First-principles data

Crystal	Symmetry	System	Functional	Remark	Result	experiment
Hf6NiGe2	P-62m	+1% [0001] uniaxial strain	r2SCAN+SOC	-	volume 18.9 Å³/atom	-
Pd2PtAu	P4/mmm	-	HSE06 hybrid DFT	-	lowest optical phonon at the zone centre (negative if imaginary) 76.04 cm⁻¹	-
PdCuSbO	P4/nmm	-	HSE06 hybrid DFT	-	density of states within about 0.2 eV of the Fermi level 0.295 states/eV per atom; shear modulus (Hill average) 6.62 GPa; Young's modulus (Hill average) 19.08 GPa; elastic constant C11 123.2 GPa; elastic constant C12 99.48 GPa; elastic constant C13 31.33 GPa	-
Sn7Si	R3m	-	mBEEF	doubtful: it includes the strain energy of another functional's geometry	formation energy 0.08 eV/atom	-
LaScCu2O4	P-3m1	-	r2SCAN meta-GGA	without LO-TO splitting	highest zone-center phonon 720 cm-1	-
MoCo2	Fd-3m	-	r2SCAN meta-GGA	-	magnetic moment 1.36 μB/atom	-
Ca2TiSnO6	Fm-3m	-	MS2	doubtful	electron effective mass 2.34 m_e	-
TiAuAl	F-43m	-	rSCAN	-	electron effective mass 0.72 m_e	-
V2Ru2Co3Pt	Fmmm	-	SevenNet-l3i5 (machine-learned potential)	-	bulk modulus 254 GPa	-
MoSi2-type Ti2Pd	I4/mmm	-1.5% [100] uniaxial strain	r2SCAN meta-GGA	-	volume 15.9 Å³/atom	unstrained Ti2Pd (I4/mmm): volume = 16.00 Å³/atom (diffraction)
KAg2PSe4	I-42m	-	r2SCAN meta-GGA	-	volume 26.1 Å³/atom	-
CsNaZnS2	I-4m2	-	LDA+U	-	electron effective mass 0.24 m_e	-
ordered Ta0.5Nb0.5Ni3	Cmmm	-	PET-OMAD-S (machine-learned potential)	-	volume 11.9 Å³/atom	-
Y4Se3SCl4	Fmm2	-	DD-PBE0	-	theoretical band gap 3.97 eV	-
ZrTa3Si4Te4	I4mm	-	r2SCAN+D3(BJ)	-	volume 21.2 Å³/atom	-
LiYPdGe	F-43m	-	r2SCAN meta-GGA	-	electron effective mass 0.37 m_e	-
Hf4IrAu	P4/mmm	-	r2SCAN-L	-	volume 19.6 Å³/atom	-
SrGeCl6	Fm-3m	-	HSE06 hybrid DFT	-	Poisson's ratio (Hill average) 0.343	-
VOsPt2	P4/mmm	-	r2SCAN+rVV10	-	density of states within about 0.2 eV of the Fermi level 0.661 states/eV per atom; mean Fermi velocity 4.827 10⁵ m/s; spin polarisation near the Fermi level 33.62 %; largest spin moment on one atom 1.033 μB	-
Ta5Ru3	P4/mmm	-	DFT-LDA	-	volume 15.8 Å³/atom	-
Ni2AuSi	P4/mmm	-	PBEsol+DMFT	-	theoretical band gap 0.00 eV	-
Ba2MgS2Br2	I4/mmm	+2% biaxial strain in the (100) plane	PET-OMat-S (machine-learned potential)	-	volume 30.9 Å³/atom	-
B3As2Sb	Imm2	biaxially strained by +1.2% in the (010) plane	r2SCAN meta-GGA	-	lowest optical phonon at the zone centre (negative if imaginary) 146.5 cm⁻¹; mean lattice thermal conductivity at 300 K 256.9 W/(m K); mean lattice thermal conductivity at 300 K with a single isotope of each element 321.7 W/(m K)	-
Ta3Pd2	I4/mmm	-	DFT (PBEsol)	doubtful: it relaxed to a cell whose proportions differ from the given one's by over 8%	volume 16.4 Å³/atom	-
Ti3C2	R-3m	-	r2SCAN meta-GGA	-	density 4.611 g/cm³; mean distance to the nearest neighbour 2.102 Å; lattice constant a 3.072 Å; lattice constant c 22.16 Å; mean distance from the Ti site to its first shell of neighbours 2.137 Å	-
3R-tungsten disulfide	R3m	-	r2SCAN+D3(BJ)	-	theoretical band gap 1.15 eV	optical gap = 2.07 eV (3R)
SiSn	P-6m2	+2% biaxial strain in the (0001) plane	WC	-	volume 27.7 Å³/atom	-
Mg2CdNd	Fm-3m	-	HSE06 hybrid DFT	-	bulk modulus 88 GPa	-
CsKBi2O5	P1	-	DFT (PBEsol)	-	bulk modulus 27 GPa	-
Y2AgHgGa4Al2	C222	-	WC	doubtful: it includes the strain energy of another functional's geometry	formation energy -0.43 eV/atom	-
SrRhZn	P4/nmm	-	HSE06 hybrid DFT	doubtful: it includes the strain energy of another functional's geometry	formation energy -0.38 eV/atom	-
Ga5N4P	Imm2	-	GFN1-xTB (tight binding)	-	bulk modulus 85 GPa	-